DFT results

Mn3AgN (space group P-4m2), +1% biaxial strain in the (001) plane by GGA-PBEsol => density of states within about 0.4 eV of the Fermi energy 0.826 states/eV per atom, highest spin magnetic moment among all atomic sites 2.975 μB, strain energy 1.858 meV atom⁻¹, avg. in-plane stress (+ = tension) 2.723 GPa; vs observed: unstrained Mn3AgN (Pm-3m): ordered moment 3.1 μB (powder, for Mn, 4.2 K, neutron diffraction)
Hf2MnCo (space group I4/mmm) by GGA-PBEsol (remark: doubtful: the average over energy may be far from the value at the Fermi level itself, and can even change the other way) => density of states within about 0.4 eV of the Fermi energy 0.656 states/eV per atom
Ta3FeS6 (space group P6322) by r2SCAN meta-GGA => density of states within about 0.4 eV of the Fermi energy 0.229 states/eV per atom, spin polarisation of the electronic states near the Fermi level 28.81 %, highest spin magnetic moment among all atomic sites 0.952 μB
CoNiSb6 (space group C2/m), -2% biaxial strain in the (001) plane by GGA-PBE => density of states within about 0.4 eV of the Fermi energy 0.397 states/eV per atom, strain energy 9.497 meV atom⁻¹, avg. in-plane stress (+ = tension) -3.227 GPa
Hf2ZrNb3N6 (space group P3m1), biaxially strained by +2% in the (0001) plane, cell otherwise fixed by DFT-LDA => density of states within about 0.4 eV of the Fermi energy 0.399 states/eV per atom, strain energy 18.32 meV atom⁻¹, avg. in-plane stress (+ = tension) 13.33 GPa
YSc2N3 (space group C2/m), +1.5% uniaxial strain along [010], other dimensions held by GGA-PBE => density of states within about 0.4 eV of the Fermi energy 0.038 states/eV per atom
bismuth-II by RPBE => density of states within about 0.4 eV of the Fermi energy 0.615 states/eV per atom
MnGa4 (space group Im-3m) by LDA (VWN) (remark: doubtful) => density of states within about 0.4 eV of the Fermi energy 0.423 states/eV per atom